Computed values

CoCaGe (P4/nmm, No. 129), at 6 GPa by AM05 → average volume per atom 17.0 Å^3/atom
Ta2B (I4/mcm), -1.5% uniaxial strain along [100] by PET-OMat-S (machine-learned potential) → average volume per atom 13.7 Å^3/atom; vs measured: unstrained Ta2B (I4/mcm): volume 13.56 Å³/atom (diffraction)
Al2NiIr2MnHf2 (P-4m2, No. 115) by r2SCAN → average volume per atom 14.7 Å^3/atom
B4NPSb2 (R3m, No. 160) by PBEsol → average volume per atom 13.5 Å^3/atom
SnZnLi2 (F-43m, No. 216) by r2SCAN → average volume per atom 16.9 Å^3/atom; vs measured: SnZnLi2 (Fm-3m): volume 18.38 Å³/atom (diffraction)
β-PbO2 (P42/mnm) by r2SCAN+rVV10 → average volume per atom 14.2 Å^3/atom; vs measured: volume 13.88 Å³/atom (diffraction)
OsLiCl6 (R-3, No. 148) by BEEF-vdW → average volume per atom 24.5 Å^3/atom
Sc4ZnAs4S (R3m, No. 160) by r2SCAN → average volume per atom 26.7 Å^3/atom
Mo2Se (P-3m1, No. 164) by GFN1-xTB (tight binding) (remark: doubtful: it relaxed to a cell whose proportions differ from the given one's by over 8%) → average volume per atom 25.9 Å^3/atom
HgAg2GeSe4 (Pmn21, No. 31) by PBEsol → average volume per atom 25.8 Å^3/atom
Mo2Co (I4/mcm), -2.25% uniaxial strain along [110] by EAM (force field) → average volume per atom 14.2 Å^3/atom
C6H9GaF3NO (P21/c, No. 14) by optPBE-vdW → average volume per atom 10.0 Å^3/atom
Bi2TaYO8 (Cmmm, No. 65) by r2SCAN → average volume per atom 14.2 Å^3/atom
Cu2BeGeTe4 (I-4, No. 82) by PET-OMAD-S+D3(BJ) (machine-learned potential) → average volume per atom 24.2 Å^3/atom
trimethylamine borane (R3m, No. 160), at 3 GPa by rVV10 → average volume per atom 6.6 Å^3/atom
Ti7Ir (I4/mmm, No. 139) by SevenNet-l3i5 (machine-learned potential) (remark: doubtful: it relaxed to a cell whose proportions differ from the given one's by over 8%) → average volume per atom 16.6 Å^3/atom
In2Ag3 (C2/m, No. 12) by PBEsol → average volume per atom 20.0 Å^3/atom
PdTl2F3Br (Amm2, No. 38) by vdW-DF-cx → average volume per atom 22.0 Å^3/atom
CuYS2 (P-4m2) by vdW-DF2 → average volume per atom 25.6 Å^3/atom; vs measured: CuYS2 (Pnma): volume 21.06 Å³/atom (diffraction)
CaPdSn2 (Cmcm), at 2 GPa by PBEsol → average volume per atom 22.0 Å^3/atom
Au2AgK2FrAs2 (C2/m, No. 12) by HSE06 → average volume per atom 30.2 Å^3/atom
Mo5VTiTa (I4mm, No. 107) by optPBE-vdW → average volume per atom 15.8 Å^3/atom
thallium hexafluoroantimonate (R-3, No. 148) by r2SCAN → average volume per atom 15.9 Å^3/atom
Al3Ni2Ru (P-3m1, No. 164), -0.75% biaxial strain in the (11-20) plane by MACE-MPA-0 (machine-learned potential) → average volume per atom 12.5 Å^3/atom